Ga1 N6 Sc5 (P-6m2) by GGA-PBEsol (remark: without LO-TO splitting) -> top zone-centre optical mode 683 cm-1
Al4 Cu1 Pt1 (Cmmm) by WC (remark: doubtful: it includes the strain energy of another functional's geometry) -> formation energy from the elements -0.34 eV atom⁻¹
Co6 Ta1 W1 (P4/mmm) by GGA-PBE (remark: doubtful: it includes the strain energy of another functional's geometry) -> formation energy from the elements -0.12 eV atom⁻¹
As7 Ca2 Ni12 (P-6) by GGA-PBE -> unit-cell parameter a 9.394 Å, lattice constant c 3.828 Å
MnP-type NiSi, under uniaxial strain of +1% in the [001] direction by GGA-PBE -> unit-cell parameter a 5.146 Å, unit-cell parameter b 3.368 Å, lattice constant c 5.659 Å, density ρ 5.876 g/cc, avg. NN distance rNN 2.289 Å, shortest bond length from Ni to its first coordination sphere 2.289 Å [experimental value: NiSi (orthorhombic Pnma): a = 5.178, b = 3.331 Å (Pnma setting, powder XRD, on the paper's own axes); unstrained NiSi (Pnma): density = 5.99 g/cm³]
C2 Pb1 V4 Zn1 (P-6m2) by MACE-MPA-0 (machine-learned potential) -> C44 57.44 GPa
Mo1 S4 W1, two-dimensional crystal, uniaxial ΔL/L0 = -1.5% along the in-plane direction orthogonal to a shortest lattice vector by DFT-LDA -> electron affinity (EA) 4.34 eV
Co8 Ge1 Si3 (Pm), under uniaxial strain of -3% in the [010] direction by GGA-PBEsol -> volume 10.4 Å³ per atom
NaCl-type VH by DFT-LDA -> density ρ 5.945 g/cc, avg. NN distance rNN 1.936 Å, unit-cell parameter a 3.872 Å, mean distance between the hydrogen site and the 6 closest atoms 1.936 Å [experimental value: VH (phase not stated): density = 5.4 g/cm³]
Mn4 Se3 Te1 (Pmm2), under uniaxial strain of -3.6% in the [100] direction by GGA-PBE -> calculated bandgap energy 0.00 eV
GaAlNSb (Pmc21) by GGA-PBE -> density ρ 5.145 g/cc, avg. NN distance rNN 2.152 Å, unit-cell parameter a 3.294 Å, unit-cell parameter b 6.994 Å, lattice constant c 6.513 Å, mean distance between the antimony site and the 4 closest atoms 2.759 Å
ZnHg3Se4 (P-43m) by GGA-PBEsol -> Voigt–Reuss–Hill shear modulus 16.72 GPa, Young's modulus (Voigt–Reuss–Hill average) 45.52 GPa, C11 66.92 GPa, C12 48.26 GPa, C44 24.71 GPa, Poisson's ratio from the Hill-averaged bulk and shear moduli 0.361
Al1 Fe2 In1 Sc4 (Pmmm), +2.4% biaxial strain parallel to (010), zero out-of-plane strain by GGA-PBE -> calculated bandgap energy 0.00 eV
Ru5Mo (P-3m1), on the lattice of Ru5Co by GGA-PBE -> avg. NN distance rNN 2.612 Å, mean distance between the molybdenum site and the 12 closest atoms 2.683 Å
Ba1 O6 Sr1 Ti2 (Fm-3m), at 7.5 GPa by GGA-PBEsol -> calculated lowest direct bandgap 1.770 eV [experimental value: Ba1 O6 Sr1 Ti2 (alloy, Pm-3m): smallest direct gap = 3.96 eV (film, optical transmittance)]
Co3CuTe4 (P2/m) by GGA-PBE -> mean distance between the copper site and the 8 closest atoms 2.732 Å
Br2 F2 Ti1 (Cmmm), +0.8% (010) biaxial strain by MACE-MPA-0+D3(BJ) (machine-learned potential) -> energy difference ΔE with respect to the unstrained lattice 1.378 meV/atom, average in-plane stress (tensile positive) 1.077 GPa
Al2 As1 B1 P2 (Imm2) by PET-OMAD-S (machine-learned potential) -> bulk modulus B0 94 GPa
Ge4SSe3 (Imma) by SevenNet-l3i5 (machine-learned potential) -> formation energy from the elements -0.21 eV atom⁻¹
defect chalcopyrite CdAl2S4 by PET-MAD-S 1.6+D3(BJ) (machine-learned potential) -> volume 22.2 Å³ per atom [experimental value: volume = 22.82 Å³/atom (diffraction)]
B4 N3 P1 (Imm2) by GFN1-xTB (tight binding) -> volume 10.3 Å³ per atom
Ge2 Ni3 Pd1 Si2 (Pm), +3% strain along [001], no Poisson relaxation by GGA-PBEsol -> avg. NN distance rNN 2.340 Å, shortest bond length from Si to its first coordination sphere 2.306 Å, maximum first-shell Si–neighbour separation r_max 2.855 Å
Al2 In1 N1 P2 (P3m1) by GGA-PBE -> volume 19.0 Å³ per atom
Hf1 N1 Ti1 (Pmn2_1), +1.6% strain along [010], no Poisson relaxation by r2SCAN meta-GGA -> avg. NN distance rNN 2.144 Å, shortest bond length from N to its first coordination sphere 2.103 Å, maximum first-shell N–neighbour separation r_max 2.237 Å